Calculated properties

[r²SCAN] D022 niobium trialuminide (remark: doubtful): phonon resistivity ρ_ph perpendicular to c at T = 300 K = 22.46 μΩ-cm, phonon-limited electrical resistivity ρ_c at 300 K = 20.53 μΩ-cm, electron-phonon coupling constant λ = 0.067, electron mean free path at 300 K = 49.41 nm
[GGA-PBEsol] trigonal Pt2Al3 in P-3m1, ε_[0001] = +1%, uniaxial: phonon resistivity ρ_ph perpendicular to c at T = 300 K = 5.368 μΩ-cm, phonon-limited electrical resistivity ρ_c at 300 K = 9.608 μΩ-cm, electron-phonon coupling constant λ = 0.170, electron mean free path at 300 K = 29.21 nm
[GGA-PBEsol] hexagonal magnesium diboride, ε_[0001] = -0.8%, uniaxial: phonon resistivity ρ_ph perpendicular to c at T = 300 K = 5.821 μΩ-cm, phonon-limited electrical resistivity ρ_c at 300 K = 5.096 μΩ-cm, electron-phonon coupling constant λ = 0.590, electron mean free path at 300 K = 20.34 nm [observed: unstrained MgB2 (P6/mmm): resistivity = 9.6 μΩ cm (polycrystal, 300 K), electron–phonon coupling constant = 0.9 (by McMillan's formula, from measured Tc and average phonon energy, mu* = 0.1 assumed)]
[r²SCAN] hexagonal Ti2AlN in P63/mmc, (0001) in-plane biaxial strain of +1%: phonon resistivity ρ_ph perpendicular to c at T = 300 K = 16.16 μΩ-cm, phonon-limited electrical resistivity ρ_c at 300 K = 24.55 μΩ-cm, electron-phonon coupling constant λ = 0.285, electron mean free path at 300 K = 8.110 nm [observed: unstrained Ti2AlN (MAX phase, P63/mmc): resistivity = 35.002 μΩ cm (polycrystal, conductivity of a pellet); unstrained Ti2AlN (P63/mmc): resistivity = 25 μΩ cm (ceramic)]
[r²SCAN] rock-salt tantalum carbide, ε_[001] = +1.2%, uniaxial: phonon resistivity ρ_ph perpendicular to c at T = 300 K = 19.46 μΩ-cm, phonon-limited electrical resistivity ρ_c at 300 K = 25.51 μΩ-cm, electron-phonon coupling constant λ = 1.038, electron mean free path at 300 K = 3.433 nm [observed: unstrained TaC (Fm-3m): resistivity = 25 μΩ cm (295 K, handbook value), electron–phonon coupling constant = 0.62; unstrained TaC (NaCl type, Fm-3m): resistivity = 30 μΩ cm]
[r²SCAN] δ′-niobium nitride in P63/mmc: phonon resistivity ρ_ph perpendicular to c at T = 300 K = 19.65 μΩ-cm, phonon-limited electrical resistivity ρ_c at 300 K = 15.68 μΩ-cm, electron-phonon coupling constant λ = 0.184, electron mean free path at 300 K = 15.44 nm [observed: NbN (phase not stated): resistivity = 60 μΩ cm (293 K), electron–phonon coupling constant = 0.95 (femtosecond pump-probe reflectivity); NbN (δ, cubic, B1 (rock-salt), Fm-3m): resistivity = 60 μΩ cm]
[r²SCAN] hcp rhenium in P63/mmc, at p = 2.5 GPa: phonon resistivity ρ_ph perpendicular to c at T = 300 K = 16.80 μΩ-cm, phonon-limited electrical resistivity ρ_c at 300 K = 12.03 μΩ-cm, electron-phonon coupling constant λ = 0.861, electron mean free path at 300 K = 4.971 nm [observed: Re (P63/mmc) at ambient pressure: electron–phonon coupling constant = 0.46 (by McMillan's formula); Re (hcp, P63/mmc) at ambient pressure: resistivity = 21.02 μΩ cm (single crystal, in the basal plane, 300 K), resistivity = 17.63 μΩ cm (single crystal, along c, 300 K)]
[GGA-PBEsol] hexagonal cobalt(II) telluride in P63/mmc: phonon resistivity ρ_ph perpendicular to c at T = 300 K = 17.35 μΩ-cm, phonon-limited electrical resistivity ρ_c at 300 K = 20.46 μΩ-cm, electron-phonon coupling constant λ = 0.354, electron mean free path at 300 K = 5.973 nm
[r²SCAN] hexagonal ReB2 in P63/mmc, -1% uniaxial strain along [0001]: phonon resistivity ρ_ph perpendicular to c at T = 300 K = 12.23 μΩ-cm, phonon-limited electrical resistivity ρ_c at 300 K = 2.857 μΩ-cm, electron-phonon coupling constant λ = 0.223, electron mean free path at 300 K = 18.52 nm
[GGA-PBEsol] tetragonal BaIn4 in I4/mmm (remark: doubtful: the k-mesh, or the interpolation on it, may be too coarse): phonon resistivity ρ_ph perpendicular to c at T = 300 K = 24.61 μΩ-cm, phonon-limited electrical resistivity ρ_c at 300 K = 55.45 μΩ-cm, electron-phonon coupling constant λ = 0.344, electron mean free path at 300 K = 10.60 nm
[GGA-PBEsol] Ti2CSn MAX phase, ε_[0001] = -1%, uniaxial: phonon resistivity ρ_ph perpendicular to c at T = 300 K = 10.67 μΩ-cm, electron-phonon coupling constant λ = 0.243, electron mean free path at 300 K = 10.77 nm
[r²SCAN] tetragonal LuAu2 in I4/mmm: phonon resistivity ρ_ph perpendicular to c at T = 300 K = 8.966 μΩ-cm, phonon-limited electrical resistivity ρ_c at 300 K = 7.190 μΩ-cm, electron-phonon coupling constant λ = 0.184, electron mean free path at 300 K = 19.80 nm
[GGA-PBEsol] tetragonal yttrium nickel borocarbide in I4/mmm, (001) in-plane biaxial strain of -3%: phonon resistivity ρ_ph perpendicular to c at T = 300 K = 32.10 μΩ-cm, phonon-limited electrical resistivity ρ_c at 300 K = 30.22 μΩ-cm, electron mean free path at 300 K = 3.946 nm [observed: unstrained YNi2B2C (I4/mmm): resistivity = 36 μΩ cm (single crystal, 300 K)]
[GGA-PBEsol] hexagonal VMoN2 in P-6m2: phonon resistivity ρ_ph perpendicular to c at T = 300 K = 29.31 μΩ-cm, phonon-limited electrical resistivity ρ_c at 300 K = 57.16 μΩ-cm, electron-phonon coupling constant λ = 0.861, electron mean free path at 300 K = 2.550 nm
[GGA-PBEsol] hexagonal TiTa2N3 in P-6m2: phonon resistivity ρ_ph perpendicular to c at T = 300 K = 20.80 μΩ-cm, phonon-limited electrical resistivity ρ_c at 300 K = 106.7 μΩ-cm, electron-phonon coupling constant λ = 0.305, electron mean free path at 300 K = 7.862 nm
[r²SCAN] MoVC2 in P-3m1: phonon resistivity ρ_ph perpendicular to c at T = 300 K = 46.31 μΩ-cm, phonon-limited electrical resistivity ρ_c at 300 K = 45.20 μΩ-cm, electron-phonon coupling constant λ = 1.124, electron mean free path at 300 K = 1.810 nm
[GGA-PBEsol] AlB2-type zirconium diboride in P6/mmm: phonon resistivity ρ_ph perpendicular to c at T = 300 K = 4.442 μΩ-cm, phonon-limited electrical resistivity ρ_c at 300 K = 5.587 μΩ-cm, electron-phonon coupling constant λ = 0.113, electron mean free path at 300 K = 51.19 nm [observed: resistivity = 9.2 μΩ cm (hexagonal), resistivity = 10 μΩ cm (AlB2-type hexagonal, ceramic, 300 K, four-probe ac resistivity)]
[GGA-PBEsol] ZrNbSi in P3m1 (remark: doubtful): phonon resistivity ρ_ph perpendicular to c at T = 300 K = 20.19 μΩ-cm, phonon-limited electrical resistivity ρ_c at 300 K = 39.57 μΩ-cm, electron-phonon coupling constant λ = 0.419, electron mean free path at 300 K = 5.398 nm
[GGA-PBEsol] tetragonal TiTaB2 in P4/mmm, fixed TiTaC2 cell: phonon resistivity ρ_ph perpendicular to c at T = 300 K = 4.593 μΩ-cm, phonon-limited electrical resistivity ρ_c at 300 K = 4.323 μΩ-cm, electron-phonon coupling constant λ = 0.247, electron mean free path at 300 K = 20.69 nm
[GGA-PBEsol] trigonal Pt2Ga3 in P-3m1, fixed Ni2Ga3 cell: phonon resistivity ρ_ph perpendicular to c at T = 300 K = 6.806 μΩ-cm, phonon-limited electrical resistivity ρ_c at 300 K = 12.89 μΩ-cm, electron-phonon coupling constant λ = 0.256, electron mean free path at 300 K = 18.97 nm
[GGA-PBEsol] hcp Sc in P63/mmc: phonon resistivity ρ_ph perpendicular to c at T = 300 K = 62.59 μΩ-cm, phonon-limited electrical resistivity ρ_c at 300 K = 24.56 μΩ-cm, electron-phonon coupling constant λ = 0.501, electron mean free path at 300 K = 2.281 nm [observed: resistivity = 64.2 μΩ cm (α, hcp (A3), in the basal plane, 298 K), resistivity = 30 μΩ cm (hcp, along c, 298 K)]
[GGA-PBEsol] tetragonal Ti2ZrC3 in I4/mmm: phonon resistivity ρ_ph perpendicular to c at T = 300 K = 22.65 μΩ-cm, phonon-limited electrical resistivity ρ_c at 300 K = 19.63 μΩ-cm, electron-phonon coupling constant λ = 0.196, electron mean free path at 300 K = 17.92 nm
[GGA-PBEsol] Al in Fm-3m, -2% uniaxial strain along [001]: phonon resistivity ρ_ph perpendicular to c at T = 300 K = 2.271 μΩ-cm, phonon-limited electrical resistivity ρ_c at 300 K = 2.305 μΩ-cm, electron-phonon coupling constant λ = 0.399, electron mean free path at 300 K = 23.66 nm [observed: unstrained Al (Fm-3m): resistivity = 2.7 μΩ cm, electron–phonon coupling constant = 0.38 (by McMillan's formula); unstrained Al (fcc, Fm-3m): resistivity = 2.82 μΩ cm (293 K)]
[GGA-PBEsol] tetragonal NbAl in I41/amd: phonon resistivity ρ_ph perpendicular to c at T = 300 K = 35.11 μΩ-cm, phonon-limited electrical resistivity ρ_c at 300 K = 14.67 μΩ-cm, electron-phonon coupling constant λ = 0.379, electron mean free path at 300 K = 5.882 nm